Relaxed structures from a DFT study of Ru on Ga's site in GaP (F-43m)

They can include metastable forms, forms that only their symmetry keeps from distorting, and reference structures, such as a clean host or a free molecule. Many lattices were held, and may come from another functional.

A supercell with the defect (31 Ga, 32 P and 1 Ru atoms, charge +1), relaxed in r2SCAN:
64
Lattice="0 10.9335 0 -10.9335 0 0 0 0 10.9335" pbc="T T T"
Ga -2.733 2.731 0.024
Ga -5.467 5.465 0
Ga 0 5.465 0
Ga -8.201 8.199 0.025
Ga -5.467 10.932 0
Ru 0 10.931 0
P -9.62 1.312 1.313
P -1.314 9.618 1.314
P -4.106 1.365 1.367
P -6.841 4.09 1.368
P -1.367 4.104 1.367
P -9.567 6.826 1.367
P -4.092 6.84 1.368
P -6.828 9.565 1.367
Ga -2.733 0.023 2.733
Ga -5.468 2.734 2.736
Ga -0.025 2.731 2.733
Ga -8.198 5.464 2.736
Ga -2.736 5.466 2.736
Ga -10.909 8.199 2.733
Ga -5.466 8.196 2.736
Ga -8.201 10.907 2.733
P -6.841 1.367 4.092
P -1.367 1.365 4.106
P -9.565 4.09 4.092
P -4.101 4.099 4.101
P -6.833 6.831 4.101
P -1.368 6.839 4.092
P -9.567 9.565 4.106
P -4.092 9.564 4.092
Ga -8.198 2.734 5.466
Ga -2.736 2.734 5.468
Ga -5.467 5.465 5.467
Ga 0 5.465 5.467
Ga -8.198 8.196 5.468
Ga -2.736 8.196 5.466
Ga -5.467 10.932 5.467
Ga 0 10.932 5.467
P -9.567 1.365 6.828
P -4.092 1.367 6.841
P -6.833 4.099 6.832
P -1.368 4.09 6.841
P -9.565 6.84 6.841
P -4.101 6.831 6.832
P -6.841 9.564 6.841
P -1.367 9.565 6.828
Ga -8.201 0.023 8.2
Ga -10.909 2.731 8.201
Ga -5.466 2.734 8.198
Ga -8.198 5.466 8.198
Ga -2.736 5.464 8.197
Ga -5.468 8.196 8.198
Ga -0.025 8.199 8.2
Ga -2.733 10.908 8.201
P -1.313 1.311 9.62
P -6.828 1.365 9.567
P -9.567 4.104 9.567
P -4.092 4.09 9.565
P -6.841 6.84 9.565
P -1.367 6.826 9.566
P -9.619 9.617 9.619
P -4.106 9.565 9.566
Ga -8.201 2.731 10.909
Ga -2.733 8.199 10.908

A supercell with the defect (107 Ga, 108 P and 1 Ru atoms, charge +1), relaxed in r2SCAN:
216
Lattice="0 16.4002 0 -16.4002 0 0 0 0 16.4002" pbc="T T T"
Ga -10.925 0 0
Ga -5.475 0 0
Ru 0 0 0
Ga -8.2 2.734 0
Ga -2.732 2.732 0.025
Ga -5.462 5.462 0.005
Ga 0 5.475 0
Ga -13.666 8.2 0
Ga -8.2 8.2 0
Ga -2.734 8.2 0
Ga -10.938 10.938 0.005
Ga 0 10.925 0
Ga -13.669 13.668 0.025
Ga -8.2 13.666 0
P -15.088 1.312 1.312
P -1.312 15.088 1.312
P -9.565 1.367 1.367
P -4.107 1.367 1.367
P -12.312 4.088 1.368
P -6.834 4.1 1.366
P -1.367 4.107 1.367
P -15.033 6.835 1.367
P -9.571 6.829 1.365
P -4.1 6.834 1.366
P -12.3 9.566 1.366
P -6.829 9.571 1.365
P -1.367 9.565 1.367
P -15.033 12.293 1.367
P -9.566 12.3 1.366
P -4.088 12.312 1.368
P -12.293 15.033 1.367
P -6.835 15.033 1.367
Ga -8.2 0 2.734
Ga -2.732 0.025 2.732
Ga -10.933 2.731 2.731
Ga -5.473 2.739 2.739
Ga -0.025 2.732 2.732
Ga -13.669 5.467 2.731
Ga -8.201 5.467 2.734
Ga -2.739 5.473 2.739
Ga -10.933 8.199 2.734
Ga -5.467 8.201 2.734
Ga 0 8.2 2.734
Ga -13.661 10.927 2.739
Ga -8.199 10.933 2.734
Ga -2.731 10.933 2.731
Ga -16.376 13.668 2.732
Ga -10.927 13.661 2.739
Ga -5.467 13.669 2.731
Ga -13.669 16.376 2.732
P -12.312 1.368 4.088
P -6.834 1.366 4.1
P -1.367 1.367 4.107
P -15.033 4.088 4.088
P -9.569 4.099 4.099
P -4.101 4.101 4.101
P -12.302 6.831 4.099
P -6.834 6.834 4.099
P -1.366 6.834 4.1
P -15.034 9.566 4.1
P -9.566 9.566 4.099
P -4.099 9.569 4.099
P -12.299 12.299 4.101
P -6.831 12.302 4.099
P -1.368 12.312 4.088
P -15.033 15.033 4.107
P -9.566 15.034 4.1
P -4.088 15.033 4.088
Ga -5.462 0.005 5.462
Ga 0 0 5.475
Ga -13.669 2.731 5.467
Ga -8.201 2.734 5.467
Ga -2.739 2.739 5.473
Ga -10.934 5.467 5.467
Ga -5.469 5.469 5.469
Ga -0.005 5.462 5.462
Ga -13.667 8.199 5.467
Ga -8.2 8.2 5.467
Ga -2.734 8.201 5.467
Ga -16.395 10.938 5.462
Ga -10.932 10.932 5.469
Ga -5.467 10.934 5.467
Ga -13.661 13.661 5.473
Ga -8.199 13.667 5.467
Ga -2.731 13.669 5.467
Ga -10.938 16.395 5.462
P -15.033 1.367 6.835
P -9.571 1.365 6.829
P -4.1 1.366 6.834
P -12.302 4.099 6.831
P -6.834 4.099 6.834
P -1.366 4.1 6.834
P -15.035 6.829 6.829
P -9.567 6.833 6.833
P -4.099 6.834 6.834
P -12.301 9.566 6.834
P -6.833 9.567 6.833
P -1.365 9.571 6.829
P -15.034 12.3 6.834
P -9.566 12.301 6.834
P -4.099 12.302 6.831
P -12.3 15.034 6.834
P -6.829 15.035 6.829
P -1.367 15.033 6.835
Ga -13.666 0 8.2
Ga -8.2 0 8.2
Ga -2.734 0 8.2
Ga -10.933 2.734 8.199
Ga -5.467 2.734 8.201
Ga 0 2.734 8.2
Ga -13.667 5.467 8.199
Ga -8.2 5.467 8.2
Ga -2.734 5.467 8.201
Ga -10.933 8.2 8.2
Ga -5.467 8.2 8.2
Ga 0 8.2 8.2
Ga -13.667 10.933 8.201
Ga -8.2 10.933 8.2
Ga -2.734 10.933 8.199
Ga -10.933 13.667 8.201
Ga -5.467 13.667 8.199
Ga 0 13.666 8.2
P -12.3 1.366 9.566
P -6.829 1.365 9.571
P -1.367 1.367 9.565
P -15.034 4.1 9.566
P -9.566 4.099 9.566
P -4.099 4.099 9.569
P -12.301 6.834 9.566
P -6.833 6.833 9.567
P -1.365 6.829 9.571
P -15.035 9.571 9.571
P -9.567 9.567 9.567
P -4.099 9.566 9.566
P -12.302 12.302 9.569
P -6.834 12.301 9.566
P -1.366 12.3 9.566
P -15.033 15.033 9.565
P -9.571 15.035 9.571
P -4.1 15.034 9.566
Ga -10.938 0.005 10.938
Ga 0 0 10.925
Ga -13.661 2.739 10.927
Ga -8.199 2.734 10.933
Ga -2.731 2.731 10.933
Ga -16.395 5.462 10.938
Ga -10.932 5.469 10.932
Ga -5.467 5.467 10.934
Ga -13.667 8.201 10.933
Ga -8.2 8.2 10.933
Ga -2.734 8.199 10.933
Ga -10.934 10.934 10.934
Ga -5.469 10.932 10.932
Ga -0.005 10.938 10.938
Ga -13.669 13.669 10.933
Ga -8.201 13.667 10.933
Ga -2.739 13.661 10.927
Ga -5.462 16.395 10.938
P -15.033 1.367 12.293
P -9.566 1.366 12.3
P -4.088 1.368 12.312
P -12.299 4.101 12.299
P -6.831 4.099 12.302
P -1.368 4.088 12.312
P -15.034 6.834 12.3
P -9.566 6.834 12.301
P -4.099 6.831 12.302
P -12.302 9.569 12.302
P -6.834 9.566 12.301
P -1.366 9.566 12.3
P -15.033 12.312 12.312
P -9.569 12.302 12.302
P -4.101 12.299 12.299
P -12.312 15.033 12.312
P -6.834 15.034 12.3
P -1.367 15.033 12.293
Ga -13.669 0.025 13.669
Ga -8.2 0 13.666
Ga -16.376 2.732 13.669
Ga -10.927 2.739 13.661
Ga -5.467 2.731 13.669
Ga -13.661 5.473 13.661
Ga -8.199 5.467 13.667
Ga -2.731 5.467 13.669
Ga -10.933 8.201 13.667
Ga -5.467 8.199 13.667
Ga 0 8.2 13.666
Ga -13.669 10.933 13.669
Ga -8.201 10.933 13.667
Ga -2.739 10.927 13.661
Ga -10.933 13.669 13.669
Ga -5.473 13.661 13.661
Ga -0.025 13.668 13.669
Ga -2.732 16.376 13.669
P -12.293 1.367 15.033
P -6.835 1.367 15.033
P -15.033 4.107 15.033
P -9.566 4.1 15.034
P -4.088 4.088 15.033
P -12.3 6.834 15.034
P -6.829 6.829 15.035
P -1.367 6.835 15.033
P -15.033 9.565 15.033
P -9.571 9.571 15.035
P -4.1 9.566 15.034
P -12.312 12.312 15.033
P -6.834 12.3 15.034
P -1.367 12.293 15.033
P -9.565 15.033 15.033
P -4.107 15.033 15.033
P -1.312 1.312 15.088
P -15.088 15.088 15.088
Ga -13.669 2.732 16.376
Ga -10.938 5.462 16.395
Ga -5.462 10.938 16.395
Ga -2.732 13.668 16.376

A supercell with the defect (31 Ga, 32 P and 1 Ru atoms, charge +1), relaxed in HSE06 with r2SCAN's correction to the forces for the k-mesh:
64
Lattice="0 10.9251 0 -10.9251 0 0 0 0 10.9251" pbc="T T T"
Ga -5.463 -0.001 0.001
Ga -2.731 2.73 0.027
Ga -5.463 5.462 -0.001
Ga -0.001 5.462 0.001
Ga -8.195 8.194 0.027
Ru 0 10.923 0.001
P -9.612 1.313 1.311
P -1.312 9.612 1.313
P -4.103 1.366 1.366
P -6.836 4.089 1.366
P -1.366 4.103 1.366
P -9.559 6.822 1.366
P -4.088 6.837 1.366
P -6.822 9.56 1.366
Ga -2.731 0.025 2.731
Ga -5.465 2.734 2.734
Ga -0.027 2.73 2.731
Ga -8.191 5.46 2.734
Ga -2.734 5.463 2.734
Ga -10.901 8.194 2.732
Ga -5.462 8.191 2.735
Ga -8.195 10.898 2.731
P -6.836 1.367 4.087
P -1.366 1.366 4.103
P -9.558 4.088 4.087
P -4.098 4.098 4.098
P -6.827 6.827 4.098
P -1.366 6.837 4.088
P -9.559 9.559 4.103
P -4.088 9.559 4.088
Ga -5.463 0.001 5.463
Ga -0.001 -0.001 5.463
Ga -8.192 2.733 5.461
Ga -2.734 2.734 5.465
Ga -5.463 5.462 5.463
Ga 0.001 5.462 5.463
Ga -8.192 8.191 5.464
Ga -2.735 8.191 5.462
P -9.559 1.367 6.821
P -4.087 1.367 6.837
P -6.827 4.098 6.827
P -1.366 4.089 6.836
P -9.558 6.838 6.836
P -4.098 6.827 6.827
P -6.836 9.559 6.836
P -1.366 9.56 6.822
Ga -8.194 0.026 8.194
Ga -10.9 2.731 8.194
Ga -5.461 2.733 8.192
Ga -8.192 5.464 8.192
Ga -2.734 5.46 8.191
Ga -5.465 8.191 8.192
Ga -0.028 8.194 8.195
Ga -2.731 10.898 8.196
P -1.311 1.313 9.612
P -6.821 1.367 9.559
P -9.559 4.104 9.559
P -4.087 4.088 9.558
P -6.836 6.838 9.558
P -1.366 6.822 9.559
P -9.611 9.613 9.611
P -4.103 9.559 9.559
Ga -8.194 2.731 10.899
Ga -2.732 8.194 10.901

A supercell with the defect (31 Ga, 32 P and 1 Ru atoms, charge +1), relaxed in PBEsol with r2SCAN's correction to the forces for the k-mesh:
64
Lattice="0 10.9486 0 -10.9486 0 0 0 0 10.9486" pbc="T T T"
Ga -5.475 0 0
Ga -2.732 2.732 0.022
Ga -5.475 5.473 0.002
Ga 0 5.474 0
Ga -8.216 8.216 0.022
Ru -0.002 10.945 0.002
P -9.646 1.303 1.302
P -1.304 9.645 1.304
P -4.11 1.37 1.367
P -6.852 4.097 1.37
P -1.367 4.112 1.367
P -9.579 6.839 1.367
P -4.096 6.853 1.369
P -6.836 9.582 1.367
Ga -2.733 0.024 2.733
Ga -5.476 2.738 2.741
Ga -0.022 2.732 2.732
Ga -8.211 5.473 2.741
Ga -2.74 5.474 2.74
Ga -10.925 8.215 2.733
Ga -5.474 8.209 2.74
Ga -8.217 10.927 2.732
P -6.851 1.37 4.097
P -1.367 1.37 4.11
P -9.579 4.098 4.097
P -4.106 4.107 4.106
P -6.841 6.843 4.106
P -1.369 6.853 4.096
P -9.579 9.582 4.11
P -4.096 9.58 4.096
Ga 0 0 5.475
Ga -8.21 2.739 5.475
Ga -2.741 2.738 5.476
Ga -5.475 5.473 5.475
Ga -0.002 5.473 5.475
Ga -8.211 8.208 5.476
Ga -2.74 8.209 5.474
Ga -5.475 10.947 5.475
P -9.58 1.369 6.838
P -6.841 4.107 6.841
P -4.106 6.843 6.841
P -1.367 9.582 6.836
P -4.097 1.37 6.851
P -1.37 4.097 6.852
P -9.579 6.852 6.851
P -6.852 9.579 6.852
Ga -8.217 0.021 8.217
Ga -10.928 2.731 8.217
Ga -5.475 2.739 8.21
Ga -8.21 5.474 8.21
Ga -2.741 5.473 8.211
Ga -5.476 8.208 8.211
Ga -0.022 8.216 8.216
Ga -2.732 10.927 8.217
P -1.302 1.303 9.646
P -6.838 1.369 9.58
P -9.58 4.111 9.58
P -4.097 4.098 9.578
P -1.367 6.839 9.579
P -6.851 6.852 9.579
P -9.645 9.646 9.645
P -4.11 9.582 9.579
Ga -8.217 2.731 10.928
Ga -2.733 8.215 10.925
